{"formula": "magnesium cadmium oxide (MgCdO2)", "sg": "I-42d", "case": "(112)-oriented surface", "xc": "DFT-r2SCAN", "surface energy [J/m²]": 1.43}
{"formula": "intermetallic Mn3FeCo4", "sg": "P4/mmm", "xc": "DFT-r2SCAN", "energy of the cheapest swap of two unlike atoms [eV]": -0.54}
{"formula": "Ni12P5", "sg": "I4/m", "xc": "DFT-r2SCAN", "formation energy [eV per atom]": -0.48}
{"formula": "strontium iridium gallium germanide (SrIr4Ga2Ge4)", "sg": "I-42m", "xc": "DFT-r2SCAN", "density [g/cm³]": 10.70, "energy above competing phases [meV/atom]": -10, "cohesive energy [eV/atom]": 5.24}
{"formula": "CdGe2I6", "sg": "P-31m", "xc": "r²SCAN+rVV10", "magnetic moment [μB per atom]": 0.00}
{"formula": "zinc-blende ZnS", "sg": "F-43m", "xc": "derived from HSE06, and from the study of doping limits (r²SCAN, against HSE06's band edges)", "span between the two doping limits [eV]": 3.61}
{"formula": "olivine-type Cd2GeO4", "sg": "Pnma", "xc": "derived from a search for surface states (r²SCAN)", "remark": "may differ on a face or cut of like energy", "share of the crystal's semilocal gap that the face keeps [%]": 95}
{"formula": "nickel gallium selenide (NiGa2Se4)", "sg": "P-3m1", "xc": "r²SCAN+rVV10", "shear modulus [GPa]": 23, "Young's modulus [GPa]": 59}
{"formula": "titanium nickel phosphide (Ti4Ni2P3)", "sg": "Amm2", "case": "C_{i}", "xc": "DFT-r2SCAN", "binding energy of one added C atom [eV]": -1.19, "volume that one added C atom takes up [Å³]": 6.9, "change of the cell's net moment with one C atom added [μB]": 0.00}
{"formula": "copper germanide (CuGe64)", "sg": "R-3m", "xc": "DFT-r2SCAN", "formation energy [eV per atom]": 0.03}
{"formula": "Zr3Nb2Ge3", "sg": "P63/mcm", "xc": "DFT-r2SCAN", "formation energy [eV per atom]": -0.80}
{"formula": "Mg16Nb31VO96", "sg": "P1", "xc": "DFT-HSE06", "computed band gap [eV]": 4.18}
{"formula": "lanthanum zinc titanium oxide (La2ZnTiO6)", "sg": "P21/c", "xc": "DFT-HSE06", "computed band gap [eV]": 2.14, "measured": "band gap = 3.9 eV (powder, diffuse reflectance)"}
{"formula": "MgLa2GeO6", "sg": "R-3", "case": "(10-14)-oriented surface", "xc": "DFT-r2SCAN", "ionization energy [eV]": 6.32}
{"formula": "pyrochlore Sn2Bi2O7", "sg": "Fd-3m", "xc": "HSE06+D3", "volume [Å³ per atom]": 13.2}
{"formula": "Hf4MnZn3", "sg": "P4/mmm", "xc": "DFT-r2SCAN", "magnetic moment [μB per atom]": 0.00}